First-principles data

Cu (#225), at 3 GPa by EAM (force field) => volume 11.6 A^3/atom [experimental value: Cu (Fm-3m) at ambient pressure: volume 11.83 Å³/atom (diffraction)]
B2 BeNi, (001) biaxial strain, ε = -1.6% by LAK => volume 8.8 A^3/atom